{"compound": "Ta2VC3", "space_group": "C2/c", "method": "SevenNet-0 (machine-learned potential)", "formation energy [eV per atom]": -0.6}
{"compound": "Ge4Se3Te", "space_group": "Cmc21", "method": "LAK", "remark": "doubtful: it includes the strain energy of another functional's geometry", "formation energy [eV per atom]": 0.0}
{"compound": "MgZn₂Cd₃O₆", "space_group": "C2", "method": "revPBE+D3(BJ)", "remark": "doubtful: it includes the strain energy of another functional's geometry", "formation energy [eV per atom]": -1.3}
{"compound": "YScTa₂O₈", "space_group": "P1", "method": "LDA", "remark": "doubtful: it includes the strain energy of another functional's geometry", "formation energy [eV per atom]": -3.6}
{"compound": "ordered Hf₀.₅Ti₀.₅AsBr", "space_group": "Pm", "method": "PBE+D3(BJ)", "formation energy [eV per atom]": -0.9}
{"compound": "L12 LaPb₃", "method": "rev-vdW-DF2", "formation energy [eV per atom]": -0.4, "observed": "formation enthalpy -0.594 eV per atom (give or take 0.022, at 300 K, by direct isoperibol calorimetry)"}
{"compound": "BaCaCu4O4", "space_group": "I-4m2", "method": "GGA-PBE", "formation energy [eV per atom]": -1.4}
{"compound": "Ni₂PAsS₂", "space_group": "P2₁", "method": "GGA-PBE", "formation energy [eV per atom]": -0.3}
{"compound": "TiSiC₂", "space_group": "P3m1", "method": "GGA-PBEsol", "formation energy [eV per atom]": -0.1}
{"compound": "MoSTe", "space_group": "R3m", "system": "sheet, 1 layer", "method": "LDA", "formation energy [eV per atom]": -0.6}
{"compound": "ordered Al₁.₅In₀.₅SbBi", "space_group": "Fmm2", "method": "MACE-MPA-0 (machine-learned potential)", "remark": "doubtful: it includes the strain energy of another functional's geometry", "formation energy [eV per atom]": 0.1}
{"compound": "MoSeS", "space_group": "C2/m", "method": "LDA", "formation energy [eV per atom]": -0.9}
{"compound": "ordered AgAsS₁.₅Te₀.₅Se", "space_group": "Cm", "method": "PBE+rVV10L", "remark": "doubtful: it includes the strain energy of another functional's geometry", "formation energy [eV per atom]": 0.0}
{"compound": "NaCl-type lithium iodide", "method": "r²SCAN", "formation energy [eV per atom]": -1.5, "observed": "formation enthalpy -271 kJ/mol, or -1.4 eV/atom (cubic)"}
{"compound": "TiTaNbC3", "space_group": "I4mm", "method": "MACE-MPA-0 (machine-learned potential)", "formation energy [eV per atom]": -0.7}
{"compound": "VSn₄S₁₀", "space_group": "C2/m", "system": "freestanding sheet, 1 monolayer", "method": "PET-OMat-S+D3(BJ) (machine-learned potential)", "formation energy [eV per atom]": -0.5}
{"compound": "HfTiGe2Si2", "space_group": "F222", "method": "r2SCAN+rVV10", "formation energy [eV per atom]": -0.5}
{"compound": "NiPtSi", "space_group": "P-62m", "method": "r²SCAN", "remark": "doubtful: it includes the strain energy of another functional's geometry", "formation energy [eV per atom]": -0.6}
{"compound": "Heusler Co₂MnSi", "space_group": "Fm3̄m", "method": "LDA", "formation energy [eV per atom]": -0.4, "observed": "formation enthalpy -169.6 kJ/mol, or -0.4394 eV/atom (powder, 298 K, high-temperature direct synthesis calorimetry)"}
{"compound": "pyrite-type platinum diantimonide", "method": "SCAN", "remark": "doubtful: it includes the strain energy of another functional's geometry", "formation energy [eV per atom]": -0.6, "observed": "formation enthalpy -159.6 kJ/mol, or -0.5514 eV/atom (powder, high-temperature direct synthesis calorimetry)"}
{"compound": "Ga3AsSb2", "space_group": "I-4m2", "method": "PET-OMat-S+D3(BJ) (machine-learned potential)", "formation energy [eV per atom]": -0.1}
{"compound": "Sc₂Al₃GaN₆", "space_group": "Cm", "method": "r²SCAN", "remark": "doubtful: it includes the strain energy of another functional's geometry", "formation energy [eV per atom]": -1.4}
{"compound": "ordered LiCl₀.₅Br₀.₅", "space_group": "P4/mmm", "method": "MACE-MPA-0 (machine-learned potential)", "formation energy [eV per atom]": -1.8}
{"compound": "Y₄Hf₃SnO₁₄", "space_group": "R3̄m", "method": "MACE-MPA-0 (machine-learned potential)", "formation energy [eV per atom]": -3.5}
{"compound": "GeSb₂Te₄ (GST124)", "space_group": "R3m", "method": "r2SCAN+rVV10", "formation energy [eV per atom]": -0.1, "observed": "GeSb2Te4 (phase not stated): formation enthalpy -92 kJ/mol"}
{"compound": "ordered SrHf₀.₅Zr₀.₅O₃", "space_group": "C2/m", "method": "GGA-PBE", "formation energy [eV per atom]": -3.3}
{"compound": "Mg2Ga3AlO8", "space_group": "R-3m", "method": "BLYP", "remark": "doubtful: it includes the strain energy of another functional's geometry", "formation energy [eV per atom]": -2.5}
{"compound": "ordered In₀.₇₅Ga₀.₂₅Se₀.₅S₀.₅", "space_group": "P3m1", "method": "PBE+D3(BJ)", "formation energy [eV per atom]": -0.5}
{"compound": "In4GaSb3P2", "space_group": "Imm2", "method": "rSCAN", "remark": "doubtful: it includes the strain energy of another functional's geometry", "formation energy [eV per atom]": -0.3}
{"compound": "Ti₂PtAu", "space_group": "P4/mmm", "method": "GGA-PBE", "remark": "doubtful: it includes the strain energy of another functional's geometry", "formation energy [eV per atom]": -0.6}
{"compound": "ordered AlAs₀.₈₇₅Sb₀.₁₂₅", "space_group": "C2", "method": "SevenNet-l3i5 (machine-learned potential)", "formation energy [eV per atom]": -0.4}
{"compound": "Cs4Pb4Br11Cl", "space_group": "Pm", "method": "GGA-PBEsol", "formation energy [eV per atom]": -1.4}